1. SmK3Si2O7 in P6_3/mcm, No. 193: r2SCAN elastic shear modulus 43.3 GPa, E-modulus 112 GPa, Poisson's ratio ν 0.29, crystallographic density D_x 3.46 g/cm³, bulk modulus (K) 89.9 GPa, elastic anisotropy (universal index) 0.07
2. Ru3Ti2Sc in P4/mmm, No. 123: r2SCAN elastic shear modulus 96.6 GPa, E-modulus 250 GPa, Poisson's ratio ν 0.29, crystallographic density D_x 8.18 g/cm³, bulk modulus (K) 200 GPa, elastic anisotropy (universal index) 0.44
3. CdSbS2Br in C2/m, No. 12: r2SCAN elastic shear modulus 19.1 GPa, E-modulus 48.0 GPa, Poisson's ratio ν 0.26, crystallographic density D_x 4.97 g/cm³, bulk modulus (K) 30.4 GPa, elastic anisotropy (universal index) 0.57
4. SnSi2S6 in C2/c, No. 15: r2SCAN elastic shear modulus 17.7 GPa, E-modulus 43.2 GPa, Poisson's ratio ν 0.22, crystallographic density D_x 2.82 g/cm³, bulk modulus (K) 25.6 GPa, elastic anisotropy (universal index) 1.3
5. Pt2TiAl in Pmmm: r2SCAN elastic shear modulus 79.2 GPa, E-modulus 210 GPa, Poisson's ratio ν 0.33, crystallographic density D_x 12.9 g/cm³, bulk modulus (K) 202 GPa, elastic anisotropy (universal index) 1.7
6. Y10NiAl3 in P63/mmc: r2SCAN elastic shear modulus 29.3 GPa, E-modulus 74.4 GPa, Poisson's ratio ν 0.27, crystallographic density D_x 4.44 g/cm³, bulk modulus (K) 53.9 GPa, elastic anisotropy (universal index) 0.02
7. Ag2SiTe3 in Cmc2_1, No. 36: r²SCAN+rVV10 elastic shear modulus 14.3 GPa, E-modulus 38.9 GPa, Poisson's ratio ν 0.36, crystallographic density D_x 5.80 g/cm³, bulk modulus (K) 47.6 GPa, elastic anisotropy (universal index) 0.26
8. La2CrNi3As4 in P-4m2: r2SCAN elastic shear modulus 52.7 GPa, E-modulus 136 GPa, Poisson's ratio ν 0.29, crystallographic density D_x 7.54 g/cm³, bulk modulus (K) 110 GPa, elastic anisotropy (universal index) 0.23
9. Si (silicon) in Cm, No. 8: r2SCAN elastic shear modulus 50.7 GPa, E-modulus 127 GPa, Poisson's ratio ν 0.26, crystallographic density D_x 2.18 g/cm³, bulk modulus (K) 87.0 GPa, elastic anisotropy (universal index) 0.16 [observed: Si (Fd-3m): shear modulus 66.5 GPa, bulk modulus 98.8 GPa (isothermal); Si (diamond cubic, Fd-3m): Poisson's ratio 0.28 (300 K, (100) orientation); Si (diamond type, Fd-3m): density 2.33 g/cm³; Si (diamond, Fd-3m): Young's modulus 160 GPa]
10. GaTaHf in Ima2, No. 46: r2SCAN elastic shear modulus 106 GPa, E-modulus 262 GPa, Poisson's ratio ν 0.23, crystallographic density D_x 13.2 g/cm³, bulk modulus (K) 163 GPa, elastic anisotropy (universal index) 0.15
11. Rh4ZnAl5 in P4/mmm: r2SCAN elastic shear modulus 85.3 GPa, E-modulus 221 GPa, Poisson's ratio ν 0.29, crystallographic density D_x 7.53 g/cm³, bulk modulus (K) 177 GPa, elastic anisotropy (universal index) 0.35
12. Na2Zn(SeO4)2·2H2O in P-1, No. 2: r2SCAN elastic shear modulus 24.5 GPa, E-modulus 62.8 GPa, Poisson's ratio ν 0.29, crystallographic density D_x 3.52 g/cm³, bulk modulus (K) 47.7 GPa, elastic anisotropy (universal index) 0.62
13. Cu2ScCaSi2 in P-3m1, No. 164: r2SCAN elastic shear modulus 54.1 GPa, E-modulus 133 GPa, Poisson's ratio ν 0.23, crystallographic density D_x 4.22 g/cm³, bulk modulus (K) 79.4 GPa, elastic anisotropy (universal index) 0.96
14. hcp cadmium: r2SCAN elastic shear modulus 23.1 GPa, E-modulus 59.8 GPa, Poisson's ratio ν 0.29, crystallographic density D_x 8.44 g/cm³, bulk modulus (K) 37.7 GPa, elastic anisotropy (universal index) 2.1 [observed: shear modulus 24.1 GPa, Young's modulus 64 GPa (hcp), Poisson's ratio 0.3 (293 K, isotropic solid), density 8.642 g/cm³ (hexagonal, 293 K), bulk modulus 46.7 GPa (300 K)]
15. Mn2Ir in Pnma: r2SCAN elastic shear modulus 102 GPa, E-modulus 251 GPa, Poisson's ratio ν 0.23, crystallographic density D_x 12.1 g/cm³, bulk modulus (K) 157 GPa, elastic anisotropy (universal index) 0.74
16. SnAgCu in F-43m, No. 216: r2SCAN elastic shear modulus 23.8 GPa, E-modulus 65.5 GPa, Poisson's ratio ν 0.38, crystallographic density D_x 8.39 g/cm³, bulk modulus (K) 87.9 GPa, elastic anisotropy (universal index) 0.03